When CaSi2 (P42/mnm) is calculated with WC, the density of states within about 0.2 eV of the Fermi level is 0.290 states/eV per atom. When Zr4O2SbS (P-6m2, hexagonal) ([0001], [1-100] shear strain component = +0.75%) is calculated with WC, the density of states within about 0.2 eV of the Fermi level is 0.515 states/eV per atom. When TaCo (P4/mmm) is calculated with SCAN, the calculated band gap is 0.00 eV. When In6PSb5 (Pmmm, orthorhombic) is calculated with SCAN+rVV10, the density of states within about 0.4 eV of the Fermi level is 0.496 states/eV per atom. When Ba3FeSn2O9 (P-3m1, trigonal) (5 GPa) is calculated with PBEsol+SOC (remark: doubtful: the smearing may have much effect on the result), the largest spin moment on one atom is 3.194 μB. We ran DFT-HSE06 on bismuth nickelate (BiNiO3) (R3c, rhombohedral) and found that its calculated band gap is 0.00 eV. Experimentally, BiNiO3 (triclinic distorted perovskite, P-1) has a band gap of 1.1 eV (powder, soft X-ray emission and absorption). When CrInTe4 (P2/m) (-3% uniaxial strain along [010]) is calculated with DFT-PBEsol, the longest distance from Te to its first shell of neighbours is 3.149 Å and the mean transverse strain is 0.924 %. When Zn2LaSi2 (P4/mmm) is calculated with MS2, the density of states within about 0.2 eV of the Fermi level is 0.306 states/eV per atom. When silver thiogallate (AgGaS2) (P-4m2, tetragonal) is calculated with vdW-DF-cx, the bulk modulus is 69 GPa. When AgGaS2 (chalcopyrite, I-42d) is measured, the bulk modulus is 67 GPa. When Hf2NbSe2Te4 (P3m1) (+4.5% biaxial strain in the (0001) plane) is calculated with LDA (VWN), the density of states within about 0.2 eV of the Fermi level is 0.448 states/eV per atom. When Pt4Cu3Sn (I4/mmm) is calculated with DFT-PBEsol, the elastic constant C33 is 254.1 GPa, the elastic constant C44 is 89.47 GPa, the Poisson's ratio (Hill average) is 0.357, the longitudinal speed of sound in a polycrystal is 4.392 km/s, the transverse speed of sound in a polycrystal is 2.071 km/s and the elastic Debye temperature is 286.6 K. When LaFeIrGa2 (I-4m2) is calculated with MACE-MPA-0 (machine-learned potential) (remark: doubtful: it relaxed to a cell whose proportions differ from the given one's by over 8%), the shear modulus (Hill average) is 16.23 GPa, the Young's modulus (Hill average) is 45.79 GPa, the elastic constant C11 is 117.5 GPa, the elastic constant C12 is 61.64 GPa, the elastic constant C13 is 74.28 GPa and the elastic constant C33 is 110.5 GPa. We ran HSEsol on Mn6GaGe (P4/mmm, tetragonal) (+2% equibiaxial strain in (100), other strain components zero) and found that its density of states within about 0.2 eV of the Fermi level is 0.354 states/eV per atom, its spin polarisation near the Fermi level is 16.86 %, its largest spin moment on one atom is 4.491 μB, its energy relative to the unstrained cell is 6.944 meV/atom and its mean in-plane stress, positive in tension is 3.328 GPa. We ran MVS on 2H-YCuO2 (ε_biax = -2.4% in the (10-10) plane) (remark: doubtful) and found that its hole mass (harmonic mean over directions) is 1.707 m_e. When Cd3MnS3Se (Amm2, orthorhombic) is calculated with DFT-HSE06, the calculated band gap is 1.93 eV. We ran DFT (LDA) on Nb2CuCS2 (P3m1, trigonal) and found that its density of states within about 0.2 eV of the Fermi level is 0.292 states/eV per atom. When Al4B3P3As4 (R3m, rhombohedral) is calculated with PET-MAD-S 1.6 (machine-learned potential), the formation energy is -0.19 eV/atom. We ran DFT (LDA) on Ca2TeF2 (P-3m1) (-0.5% biaxial strain in the (11-20) plane) (remark: doubtful) and found that its hole mass (harmonic mean over directions) is 0.567 m_e. We ran MS-B86bl on Ag2Cu4Au3Sn3 (P3m1) and found that its calculated band gap is 0.00 eV. We ran r2SCAN+D3(BJ) on C4F12O5Sb2 (C2/c, monoclinic) (3 GPa) and found that its calculated smallest direct gap is 4.887 eV. We ran DFT-r2SCAN on MgHg2Zn2Se5 (C2221) and found that its volume is 26.0 Å³/atom. We ran RPA@PBEsol on hafnium monosulfide (HfS) (P63/mmc, hexagonal) (remark: doubtful: it includes the strain energy of another functional's geometry) and found that its formation energy is -1.53 eV/atom. When ordered Ba0.5Sr0.5Cl2 (P4/mmm, tetragonal) is calculated with DFT-r2SCAN, the formation energy is -2.88 eV/atom. We ran DFT-HSE06 on Ca2Cr2O5 (P4/mmm) (remark: not the ground state) and found that its volume is 11.9 Å³/atom.